Within GGA-PBE, ZrMoN2 [P-3m1] is found to have an average volume per atom of 11 Å³/atom.
Within MACE-MPA-0 (machine-learned potential), cubic zirconium orthosilicate [F$\bar{4}$3m] is found to have an average volume per atom of 24 Å³/atom. Experiment gives ZrSiO4 (I41/amd) a volume of 10.90 Å³/atom (diffraction).
trigonal GaCuOTe [P3m1] was studied in GGA-PBEsol, where its average volume per atom equals 18 Å³/atom.
orthorhombic CdCoB$_2$ [Amm2] (at 2.5 GPa) was studied in PET-MAD-S 1.6 (machine-learned potential), where its average volume per atom equals 11 Å³/atom.
HgZn2Sn3P6 [P-4m2] was studied in PET-OMat-S (machine-learned potential), where its average volume per atom equals 24 Å³/atom.
monoclinic GeSi$_2$ [C2/m] (+1.5% strain applied along the [100] axis) was studied in SevenNet-l3i5 (machine-learned potential), where its average volume per atom equals 22 Å³/atom.
Within PET-MAD-S 1.6+D3(BJ) (machine-learned potential), α-caesium lead iodide (at 4 GPa) is found to have an average volume per atom of 42 Å³/atom. In experiments on CsPbI3 (Pnma) at ambient pressure, the volume is 44.39 Å³/atom (293 K, diffraction).
Within PET-OMat-S (machine-learned potential), tetragonal Nb$_2$Ru$_2$CN$_3$ [I4/mmm] (at 10 GPa) is found to have an average volume per atom of 10 Å³/atom.
Pd2RuPtGe4 [Pm] was studied in MACE-MPA-0 (machine-learned potential), where its average volume per atom equals 16 Å³/atom.
Within GGA-PBEsol, monoclinic ordered BiSbSe$_{0.5}$Te$_{2.5}$ [Cm] is found to have an average volume per atom of 32 Å³/atom.
Si2GeSn [P3m1] (+2.4% biaxial strain in the (11-20) plane) was studied in GFN1-xTB (tight binding), where its average volume per atom equals 25 Å³/atom.
SnSi3C4 [P3m1] (-1.5% biaxial strain in the (0001) plane) was studied in PET-OMAD-S (machine-learned potential), where its average volume per atom equals 11 Å³/atom.
Within CHGNet 0.3.0+D3(BJ) (machine-learned potential), CuAu-ordered Ga2AsSb [P-4m2] (+1% uniaxial strain along [001]) is found to have an average volume per atom of 25 Å³/atom.
Within GGA-PBEsol, tetragonal Sn$_2$CO$_2$ [I$\bar{4}$m2] (at 3 GPa) is found to have an average volume per atom of 14 Å³/atom.
cubic barium tin oxide (-0.5% strain applied along the [001] axis) was studied in GGA-PBE, where its average volume per atom equals 15 Å³/atom. As measured, unstrained BaSnO3 (Pm-3m) has a volume of 13.87 Å³/atom (diffraction).
W7Ta [C2/m] was studied in GGA-PBE, where its average volume per atom equals 16 Å³/atom.
Within MACE-MPA-0 (machine-learned potential), trigonal Al$_2$Co$_6$NbHfTa$_2$ [P3m1] is found to have an average volume per atom of 13 Å³/atom.
orthorhombic ordered Ga$_{0.5}$Al$_{0.5}$P$_{0.5}$Sb$_{0.5}$ [Pmm2] was studied in PET-OMAD-S (machine-learned potential), where its average volume per atom equals 24 Å³/atom.
monoclinic ordered AlP$_{0.875}$Sb$_{0.125}$ [Cm] was studied in GFN1-xTB (tight binding), where its average volume per atom equals 22 Å³/atom.
orthorhombic In$_3$Ag$_2$Au [Fmm2] was studied in MACE-MPA-0 (machine-learned potential), where its average volume per atom equals 22 Å³/atom.
Fe5Co2 [Fmmm] (+1.2% biaxial strain in the (001) plane) was studied in GGA-PBE, where its average volume per atom equals 12 Å³/atom.
Within MACE-MPA-0 (machine-learned potential), monoclinic GaZnS$_2$Cl [P2/m] is found to have an average volume per atom of 22 Å³/atom.
TiNbCo3Al3 [R-3m] was studied in MACE-MPA-0 (machine-learned potential), where its average volume per atom equals 14 Å³/atom.
trigonal ordered CuIn$_{0.5}$Ga$_{0.5}$O$_2$ [P$\bar{3}$m1] (at 6 GPa) was studied in GGA-PBEsol, where its average volume per atom equals 12 Å³/atom.
cubic platinum monogermanide [F$\bar{4}$3m] (at 4 GPa) was studied in vdW-DF-C09, where its average volume per atom equals 21 Å³/atom. In the lab, PtGe (Pnma) at ambient pressure shows a volume of 16.14 Å³/atom (diffraction).
cubic zirconium monosilicide [Fm$\bar{3}$m] was studied in GGA-PBE, where its average volume per atom equals 20 Å³/atom. Measurements on ZrSi (Cmcm) find a volume of 17.49 Å³/atom (diffraction).
Within PBE+U, orthorhombic CoGdGeSi$_2$ [Cmmm] is found to have an average volume per atom of 17 Å³/atom.
tetragonal ZrCs$_2$F$_4$Br$_2$ [P4/mmm] (+1% strain applied along the [001] axis) was studied in PET-MAD-S 1.6 (machine-learned potential), where its average volume per atom equals 25 Å³/atom.
Within GGA-PBEsol, t-tellurium (+2.4% strain applied along the [1$\bar{1}$00] axis) is found to have an average volume per atom of 32 Å³/atom. In experiments on unstrained Te (P3121), the volume is 34.00 Å³/atom (diffraction).
Within EAM (force field), C16 Zr2Ni [I4/mcm] (-0.8% biaxial strain in the (001) plane) is found to have an average volume per atom of 18 Å³/atom. Experiment gives unstrained Zr2Ni (I4/mcm) a volume of 18.32 Å³/atom (diffraction).
orthorhombic GaB$_7$N$_7$P [Imm2] was studied in DFT-LDA, where its average volume per atom equals 10 Å³/atom.
Within GGA-PBEsol, B2 TaRu [Pm-3m] is found to have an average volume per atom of 15 Å³/atom. Measurements on it find a volume of 16.19 Å³/atom (diffraction).